HfZnNa<sub>2</sub>SeS<sub>3</sub> [Cm] / r²SCAN / electron band mass: 0.66 m_e
Sn2GeSi5 [Pmm2] / HISS / bulk modulus B: 84 GPa
Ag<sub>3</sub>Pd [P6<sub>3</sub>/mmc] / LDA / average DOS within approximately ±0.2 eV of the Fermi level: 0.281 states/eV per atom
PtZrO<sub>4</sub> [I4<sub>1</sub>md] / HSEsol (remark: without LO-TO splitting) / highest optical phonon frequency at Γ: 802 cm^-1
InCuSn<sub>2</sub> [P4/mmm] / HSE06 / average DOS within approximately ±0.2 eV of the Fermi level: 0.381 states/eV per atom
B19 TiPt [Pmma], +2.25% shear strain between [100] and [010] / r²SCAN / lowest zone-center optical phonon frequency (negative if imaginary): 70.32 cm^-1
Sc2In2AlN5 [R3m], at 8 GPa / PBEsol (remark: without LO-TO splitting) / highest optical phonon frequency at Γ: 684 cm^-1
TaLi<sub>7</sub>O<sub>6</sub> [R3] / SevenNet-0 (machine-learned potential) / volume per atom: 9.5 Å³ per atom
H<sub>2</sub>CdO<sub>2</sub> [Cm] / r²SCAN / average high-frequency dielectric constant: 3.225 / n<sub>avg</sub> (long-wavelength limit, mean over directions): 1.796 [experimental value: H2CdO2 (P-3m1): refractive index = 1.802 (at 589 nm, in the basal plane)]
In<sub>3</sub>Pd<sub>2</sub>NiCa<sub>6</sub> [Cmmm] / HSE06 / formation enthalpy: -0.45 eV per atom
Rh<sub>2</sub>TaW<sub>3</sub> [Fmm2] / PBEsol / formation enthalpy: 0.05 eV per atom
LuYPSbO<sub>8</sub> [I-4m2] / PBEsol / formation enthalpy: -2.66 eV per atom
FeSi-type manganese silicide, (001) in-plane biaxial strain of +1.5% / PBEsol / volume per atom: 11.4 Å³ per atom [experimental value: unstrained MnSi (P213): volume = 11.82 Å³/atom (diffraction)]
Br8HfTh [No. 119] / HSE06 / lowest zone-center optical phonon frequency (negative if imaginary): 22.94 cm^-1
MnRh [Pm-3m] / AM05 / calculated band-gap energy: 0.00 eV
MgCd<sub>2</sub>S<sub>2</sub>Te [P3m1] / HSE06 / formation enthalpy: -0.89 eV per atom